Simulation summary

Cd31VSe32 (C2/m)
functional: DFT-r2SCAN
volumetric mass density: 6.87 g cm⁻³
energy above the lowest-energy combination of other phases: 104 meV atom⁻¹
crystal binding energy relative to isolated atoms: 2.52 eV atom⁻¹
electronic density of states at the Fermi level N(E_F): 0.10 per eV per atom

antimony phosphate (P21/m)
functional: DFT-HSE06
theoretical min. direct gap: 5.82 eV

MnPd5 (P-62m)
functional: DFT-r2SCAN
degree of elongation of the equilibrium particle shape: 1
equilibrium crystal shape (ECS) flatness: 1.01
fraction of the Wulff shape covered by the predominant {hkl} family: 41 %
area-weighted mean surface energy from the Wulff construction: 1.606 J/m^2
formation energy of a 5-nanometer particle: -0.042 eV atom⁻¹
sphericity (Wulff construction): 0.95

SrCaPb (101) surface (Pnma)
functional: DFT-r2SCAN
surface energy γ: 0.66 J/m^2

Cs2ZnSe2 (Ibam)
functional: G0W0 with spin-orbit coupling
theoretical energy gap: 3.88 eV

PdAl (R-3)
functional: DFT-r2SCAN
shear modulus of elasticity: 72 GPa
Young's modulus: 189 GPa

magnesium heptaboride (Imma)
functional: an optimally tuned hybrid (PBE-based)
theoretical lowest direct band gap minus fundamental band gap from the optimally tuned hybrid: 0.32 eV
tuned fraction of short-range exact exchange: 20.3 %
Wannier spread Ω of the orbital used for tuning: 2.34 Å²

DyCuPb (P63mc)
functional: DFT-r2SCAN
remark: 4f levels left out
theoretical energy gap: 0.00 eV

Hf3N2 (130) surface (Immm)
functional: DFT-r2SCAN
work function φ: 3.07 eV

nickel digermanide (Cmce), beryllium interstitial (Be_i)
functional: DFT-r2SCAN
change in total magnetization of the cell upon insertion of one Be atom: 0.00 Bohr magnetons

brucite magnesium hydroxide
functional: a hybrid's calculation of manganese's light (HSE06 ΔSCF on r2SCAN+U's structure, scaled to measurement)
photon energy of Mn(II) emission: 1.526 eV

V2Sb (P4/nmm)
functional: DFT-r2SCAN
remark: the magnetic order is undecided
maximum local magnetic moment: 1.32 Bohr magnetons
magnetization: 0.15 T
magnitude of the spin polarisation P at the Fermi energy: 2 %